LiGdO2 (space group Pnma) by r²SCAN => largest atomic moment 6.83 μB, magnetisation 0.00 T, lead of parallel spins over the best other order -3 meV per magnetic atom
Rh2FeIn intermetallic (space group Fm-3m, cubic) by r²SCAN => largest atomic moment 3.49 μB, magnetisation 0.88 T, size of the spin polarisation at Fermi level 62 %, lead of parallel spins over the best other order 111.2 meV per magnetic atom
GdNi2B2C (space group I4/mmm) by r²SCAN (remark: the magnetic order is undecided) => largest atomic moment 6.93 μB, magnetisation 1.30 T, size of the spin polarisation at Fermi level 6 %, lead of parallel spins over the best other order 0.0 meV per magnetic atom [experimental value: saturation moment per atom 1.2 μB (single crystal, in a saturating field, 1.5 K, extraction magnetometry)]
Sr2Mo2Ni15 intermetallic (space group R-3m, rhombohedral) by r²SCAN => largest atomic moment 0.59 μB, magnetisation 0.28 T, size of the spin polarisation at Fermi level 38 %, lead of parallel spins over the best other order 24 meV per magnetic atom
perovskite strontium cobaltite by r²SCAN+U => largest atomic moment 2.46 μB, magnetisation 0.61 T, size of the spin polarisation at Fermi level 1 % [experimental value: ordered moment 2.1 μB (cubic perovskite, polycrystal, for Co, electrochemical synthesis), saturation moment per atom 0.5 μB (cubic perovskite)]
Rb4Bi5Te10 (space group R-3m) by r²SCAN (remark: the magnetic order is undecided) => largest atomic moment 0.14 μB, magnetisation 0.01 T, size of the spin polarisation at Fermi level 26 %, lead of parallel spins over the best other order 0.0 meV per magnetic atom
yttrium cobalt iodide Y2Co2I (space group P-6m2, hexagonal) by r²SCAN (remark: the magnetic order is undecided) => largest atomic moment 1.69 μB, magnetisation 0.28 T, size of the spin polarisation at Fermi level 12 %, lead of parallel spins over the best other order 2.1 meV per magnetic atom
niobium nickel tin silicide Nb4NiSn2Si (space group I4/mcm, tetragonal) by r²SCAN (remark: the magnetic order is undecided) => largest atomic moment 0.25 μB, magnetisation 0.02 T, size of the spin polarisation at Fermi level 17 %, lead of parallel spins over the best other order 1 meV per magnetic atom